First-principles data

Zr2InN (space group P63/mmc) | r²SCAN | a 3.293 angstrom | lattice parameter c 14.89 angstrom | density 7.391 g/cm³ | average nearest-neighbor distance ⟨d<sub>NN</sub>⟩ 2.486 angstrom | min. N–1NN distance 2.274 angstrom | longest N bond length in the first coordination shell 2.274 angstrom; vs measured: a = 3.27, c = 14.83 Å (MAX phase), density = 7.53 g/cm³ (hexagonal, X-ray density)
PdPbCl6 (space group R-3m) | r²SCAN+rVV10 | a 9.773 angstrom | lattice parameter c 7.391 angstrom | density 4.288 g/cm³ | average nearest-neighbor distance ⟨d<sub>NN</sub>⟩ 2.404 angstrom
monoclinic strontium aluminate, under biaxial strain of -1.5% in the (100) plane | r²SCAN | a 5.227 angstrom | cell length b 8.681 angstrom | lattice parameter c 8.325 angstrom | density 3.622 g/cm³ | average nearest-neighbor distance ⟨d<sub>NN</sub>⟩ 1.857 angstrom | min. O–1NN distance 1.741 angstrom; vs measured: SrAl2O4 (P21): a = 8.444, b = 8.822, c = 5.16 Å (298 K, powder diffraction, on the paper's own axes)
C7H16F3NO3S (space group P-1), at 1 GPa | HSE06+D3 | a 7.518 angstrom | cell length b 8.360 angstrom | lattice parameter c 8.613 angstrom | density 1.543 g/cm³ | average nearest-neighbor distance ⟨d<sub>NN</sub>⟩ 1.160 angstrom | min. S–1NN distance 1.427 angstrom; vs measured: C7H16F3NO3S (P-1): a = 7.907, b = 8.817, c = 8.921 Å (single crystal, 173 K, single-crystal X-ray diffraction, on the paper's own axes)